tetragonal CoO6Sb2 [P4_2/mnm] | DFT (r2SCAN) | spin contribution to the Co magnetic moment 2.57 μB [measured: ordered moment 3.3 μB (powder, for Co, neutron diffraction)]
cubic Al2Co3O12Si3 [Ia-3d] | optB86b-vdW | spin contribution to the Co magnetic moment 2.55 μB
cochromite (CoCr2O4) | revTPSS | spin contribution to the Co magnetic moment 2.29 μB | spin contribution to the Cr magnetic moment 2.35 μB
perovskite CoF3K | B3LYP | spin contribution to the Co magnetic moment 2.63 μB [measured: ordered moment 3.33 μB (powder, for Co, neutron diffraction)]
tetragonal CoGa3 [P4_2/mnm] | r2SCAN-L | spin contribution to the Co magnetic moment 0.00 μB
B20 CoSi [P213] | vdW-DF2 | spin contribution to the Co magnetic moment 0.00 μB
spherocobaltite (CCoO3) | LAK | spin contribution to the Co magnetic moment 2.63 μB
rhombohedral Co3S2Sn2 [R-3m] | vdW-DF3-opt2 | spin contribution to the Co magnetic moment 0.35 μB [measured: ordered moment 0.33 μB (rhombohedral shandite, single crystal, for Co, 10 K, SQUID hysteresis loop)]